First-principles data

formula & symmetry & system & theory & remark & volume [Å³ per atom] & measured \\
\hline
tetragonal yttrium iridium silicide (YIrSi3) & I4mm & - & PET-OMat-S (machine-learned potential) & - & 17.3 & - \\
Cd7PbS7Se & R3m & - & SevenNet-l3i5 (machine-learned potential) & - & 27.6 & - \\
TiV2C2 & R-3m & - & PET-OMAD-S (machine-learned potential) & - & 10.3 & - \\
TaSn3S8 & P-3m1 & - & rev-vdW-DF2 & - & 22.1 & - \\
rhombohedral lead cadmium tin telluride (Pb2CdSnTe4) & R3m & at 1.5 GPa & HSE & - & 31.2 & - \\
monoclinic thallium strontium zinc sulfide (Tl2SrZn2S4) & C2/m & - & vdW-DF2 & - & 28.3 & - \\
monoclinic intermetallic LaY2Co4Ga2 & C2/m & +1.5% uniaxial strain along [001] & r²SCAN & - & 18.8 & - \\
tetragonal InAl4As4Sb & I-4m2 & at 8 GPa & r²SCAN & - & 22.9 & - \\
hexagonal nickel cobalt germanide (NiCo5Ge3) & P63/mcm & at 4 GPa & r²SCAN & doubtful & 11.2 & - \\
tetragonal intermetallic Fe5Pt4Ni & P4/mmm & -1.5% uniaxial strain along [001] & EAM (force field) & - & 12.4 & - \\
rhombohedral hafnium titanium carbide (HfTi4C5) & R-3m & -1.5% uniaxial strain along [11-20] & PET-OMat-S (machine-learned potential) & - & 10.6 & - \\
Zr5Al3 & I4/mcm & -1.5% uniaxial strain along [001] & EAM (force field) & - & 21.4 & - \\
orthorhombic Al3Ga4N4P3 & Imm2 & - & r2SCAN+rVV10 & - & 14.5 & - \\
Cr2B & Fddd & +1.2% biaxial strain in the (001) plane & SevenNet-l3i5 (machine-learned potential) & - & 9.6 & unstrained Cr2B (I4/mcm): volume 9.67 Å³/atom (diffraction) \\
hexagonal intermetallic RuNi5Cu2 & P-6m2 & at 2.5 GPa & GGA-PBEsol & - & 11.0 & - \\
orthorhombic iridium ruthenium oxide (Ir3RuO8) & Immm & +2% uniaxial strain along [100] & PET-MAD-S 1.6 (machine-learned potential) & - & 10.7 & - \\
Sr2W3O8 & C2/m & - & r²SCAN & - & 13.4 & - \\
tetragonal beryllium zinc selenide (BeZn4Se5) & I-4 & - & r²SCAN & - & 21.5 & - \\
tetragonal barium titanium tin oxide (Ba2TiSnO6) & P4/mmm & P4/mmm order with 33% unlike pairs & GGA-PBEsol & - & 13.3 & - \\
Y6As5S & C2/m & - & GGA-PBEsol & - & 23.2 & - \\
orthorhombic strontium manganese iron oxide (Sr3MnFeO7) & Cmmm & - & SevenNet-l3i5 (machine-learned potential) & - & 13.0 & - \\
triclinic magnesium hafnium titanium nitride (Mg2HfTiN4) & P-1 & P2/m order & PET-OMAD-S (machine-learned potential) & - & 10.4 & - \\
trigonal HfPt2S2Se4 & P3m1 & at 0.5 GPa & r2SCAN+D3(BJ) & - & 21.5 & - \\
tetragonal Pb2CaNAs & P4/mmm & - & PET-OMat-S (machine-learned potential) & - & 24.2 & - \\
beta-GaSe & P63/mmc & +2% uniaxial strain along [11-20] & rev-vdW-DF2 & - & 25.3 & unstrained GaSe (P63/mmc): volume 24.13 Å³/atom (diffraction) \\
rhombohedral GdOH & R-3m & - & MACE-MPA-0 (machine-learned potential) & - & 13.3 & - \\
cubic intermetallic Pt7Pd & Fm-3m & +0.75% biaxial strain in the (001) plane & EAM (force field) & - & 15.0 & - \\
beta-PbO & Pbcm & - & r2SCAN+rVV10 & - & 19.2 & volume 19.30 Å³/atom (diffraction) \\
rhombohedral GeSc2Se2Te2 & R-3m & - & PET-OMAD-S (machine-learned potential) & - & 27.5 & - \\
monoclinic SiH3F & P21/c & - & r2SCAN+D3(BJ) & - & 12.6 & - \\
C5H12N2S & P21/c & at 1 GPa & r2SCAN+D3(BJ) & - & 8.1 & C5H12N2S (P21/c) at ambient pressure: volume 9.82 Å³/atom (293 K, diffraction) \\
tetragonal Hg2Cd2S3Te & P4mm & - & r²SCAN & - & 23.9 & - \\